Ta₆Pd₇ [R3̄m] was studied in EAM (force field), where its volume equals 17.0 Å³/atom.

WO₃ [P2₁/c] was studied in PBEsol, where its volume equals 13.6 Å³/atom. As measured, WO3 (P4/nmm) has a volume of 13.83 Å³/atom (diffraction).

NiTe₅ [Cmmm] was studied in PET-OMat-S (machine-learned potential), where its bulk modulus equals 18 GPa.

Within r2SCAN, Co2Ni3Pd3 [P2/m] (+2% uniaxial strain along [010]) is found to have a density of states within about 0.2 eV of the Fermi level of 0.993 states/eV per atom, a spin polarisation near the Fermi level of -72.86 % and a largest spin moment on one atom of 2.052 μB.

ScPtNS [P4/mmm] was studied in PET-OMat-S (machine-learned potential), where its elastic constant C44 equals 13.46 GPa and its Poisson's ratio (Hill average) equals 0.354.

Ti₆CSe₂ [C2/m] (-1.2% biaxial strain in the (001) plane) was studied in r2SCAN, where its density of states within about 0.2 eV of the Fermi level equals 0.631 states/eV per atom, its energy relative to the unstrained cell equals 3.122 meV/atom and its mean in-plane stress, positive in tension equals -2.882 GPa.

Pt3SSe3Te2 [Cm] (+2% biaxial strain in the (001) plane) was studied in PBEsol, where its density of states within about 0.2 eV of the Fermi level equals 0.329 states/eV per atom, its energy relative to the unstrained cell equals 9.316 meV/atom and its mean in-plane stress, positive in tension equals 3.520 GPa.

Within PBEsol, Gd₂Pt₅Si₂ [P4/mmm] (remark: without LO-TO splitting) is found to have a highest zone-center phonon frequency of 441 cm-1.

Mo₅Ge₃ [I4/mcm] (-1.5% uniaxial strain along [001]) was studied in PBEsol, where its density of states within about 0.4 eV of the Fermi level equals 0.652 states/eV per atom, its energy relative to the unstrained cell equals 3.278 meV/atom and its uniaxial stress, positive in tension equals -4.836 GPa.

AgGa2PSe2 [I-4m2] (+0.5% biaxial strain in the (001) plane) was studied in PBEsol, where its energy relative to the unstrained cell equals 0.243 meV/atom and its mean in-plane stress, positive in tension equals 0.398 GPa.

Within PBEsol, Ca3In2O5Se [P4/mmm] is found to have a formation energy of -2.04 eV/atom.

ordered MgSe₀.₁₂₅Te₀.₈₇₅ [Fmm2] (-0.75% biaxial strain in the (100) plane) was studied in HSE06, where its lattice constant a equals 9.103 Å, its lattice constant b equals 17.95 Å, its lattice constant c equals 12.67 Å, its density equals 3.741 g/cm³, its mean distance to the nearest neighbour equals 2.722 Å and its shortest distance from Se to its first shell of neighbours equals 2.594 Å.